{"compound": "defect chalcopyrite MnGa2Se4", "system": "gap: G0W0, wavelength: 589, thickness: 500", "expt.": "optical gap 2.5 eV (at 298 K, from a Tauc plot of absorption, on a single crystal)", "method": "G0W0 from r²SCAN", "remark": "by VASP", "computed G0W0 band gap to which the spectrum is shifted [eV]": 3.05}